Task: estimate the PBE result for NdRu2SiC (No. 63).
Answer: ΔEf -0.56 eV atom⁻¹

Q: What does r2SCAN+U give for CrU(PO4)2 (No. 8)?
A: The crystallographic density Dx is 5.57 g/cm^3 and the energy relative to competing phases is 61 meV per atom.

Task: estimate the HSE06 result for CsRbSn2I6 (No. 194).
Answer: calculated direct gap Eg^dir 1.98 eV
As measured, Cs0.5Rb0.5SnI3 (alloy, Pnma) has a band gap of 1.5 eV (film, photoluminescence peak).

Q: What does vdW-DF3-opt2 give for MgSiTe3 (No. 12)?
A: The crystallographic density Dx is 4.32 g/cm^3 and the energy relative to competing phases is 76 meV per atom.

Task: estimate the r2SCAN result for SrCu2P4 (No. 70).
Answer: crystallographic density Dx 4.44 g/cm^3, cohesive energy of the solid 3.85 eV atom⁻¹ and electronic density of states at the Fermi level N(EF) 0.123 per eV per atom

Task: estimate the PBE against the same structure result for potassium metatantalate (KTaO3) (No. 46) (compare: structure).
Answer: GGA-PBE energy difference, this structure minus the lower one in the trial report 39 meV per atom

Task: estimate the r2SCAN+U result for BaFeF4 (No. 140).
Answer: crystallographic density Dx 4.38 g/cm^3
As measured, BaFeF4 (Cmc21) has a density of 4.74 g/cm³.

Task: estimate the r2SCAN+U result for CoHfF6 (No. 14).
Answer: volume 15.2 Å^3/atom

Q: What does r2SCAN give for LiRuB (No. 57)?
A: The ΔEf is -0.27 eV atom⁻¹.

Q: What does r2SCAN+U give for MnMo2O7 (R-3m)?
A: The calculated direct gap Eg^dir is 2.58 eV.

Q: What does r2SCAN+D3 give for LaSeI (No. 166)?
A: The volume is 37.6 Å^3/atom.

Q: What does r2SCAN+U give for BiNiReO6 (P312)?
A: The volume is 12.6 Å^3/atom.

Task: estimate the PBE result for NaW2O6 (No. 123).
Answer: bulk modulus B 223 GPa

Task: estimate the r2SCAN result for RbScO2 (No. 166).
Answer: crystallographic density Dx 4.60 g/cm^3, energy relative to competing phases -39 meV per atom and cohesive energy of the solid 5.55 eV atom⁻¹

Q: What does r2SCAN give for Pt8Si3 (No. 221)?
A: The ΔEf is -0.65 eV atom⁻¹.

Task: estimate the r2SCAN+rVV10 result for K4PtSe5 (No. 25).
Answer: crystallographic density Dx 4.52 g/cm^3, energy relative to competing phases 31 meV per atom and cohesive energy of the solid 3.31 eV atom⁻¹

Q: What does r2SCAN give for Li4CuF7 (No. 216)?
A: The spin polarisation of the current along its most favourable direction is 0.0 %, the maximum altermagnetic spin splitting is 0.00 eV and the mean altermagnetic spin-splitting energy ⟨ΔE⟩ is 0.000 eV.

Q: What does PBE give for SrLaO2I (No. 63)?
A: The net spin moment is 0.00 μB/atom.

Q: What does r2SCAN give for TiTaMo (No. 107)?
A: The crystallographic density Dx is 10.75 g/cm^3, the cohesive energy of the solid is 6.16 eV atom⁻¹ and the electronic density of states at the Fermi level N(EF) is 1.364 per eV per atom.

Q: What does PBEsol+DMFT at 600 K, paramagnetic give for Ba2MnO3 (No. 2) (double counting: following, kelvin: 600)?
A: The band gap of the paramagnetic state from DMFT is 3.7 eV, the maximum persistent local magnetic moment along one axis in the paramagnetic state (DMFT) is 4.7 μB and the maximum instantaneous local moment along a single axis (DMFT) is 4.77 μB.

Task: estimate the r2SCAN+U+rVV10 result for AlWCl8 (Cmcm).
Answer: crystallographic density Dx 3.13 g/cm^3 and energy relative to competing phases 26 meV per atom

Q: What does r2SCAN give for ZrVCo4Ga2 (P4/mmm)?
A: The ΔEf is -0.37 eV atom⁻¹.

Task: estimate the PBE result for Er3Mo2B10 (No. 10).
Answer: crystallographic density Dx 8.23 g/cm^3, energy relative to competing phases 65 meV per atom and electronic density of states at the Fermi level N(EF) 0.26 per eV per atom

Q: What does r2SCAN+rVV10 give for SrCuF4 (I4/mcm)?
A: The net spin moment is 0.00 μB/atom.

Q: What does r2SCANh give for In2HfWO8 (No. 3)?
A: The net spin moment is 0.00 μB/atom.

Task: estimate the r2SCAN result for CsAgF2 (No. 123).
Answer: ΔEf -1.97 eV atom⁻¹

Q: What does r2SCAN+rVV10 give for dibarium ferrite (Ba2Fe2O5) (No. 139)?
A: The volume is 14.5 Å^3/atom.

Task: estimate the HSE06 result for La2Mg3N4 (No. 164).
Answer: calculated bandgap energy 1.95 eV

Q: What does r2SCAN give for Ta2Os3Be (P63/mmc)?
A: The net spin moment is 0.00 μB/atom.

Task: estimate the r2SCAN result for ZrIn (P4/mmm).
Answer: ΔEf -0.43 eV atom⁻¹

Q: What does PBE give for CsZr2N3 (No. 139)?
A: The volume is 16.7 Å^3/atom.

Task: estimate the r2SCAN result for neodymium oxytelluride (Nd2O2Te) (No. 139).
Answer: volume 21.3 Å^3/atom
Experimentally, Nd2O2Te (I4/mmm) has a volume of 20.75 Å³/atom (diffraction).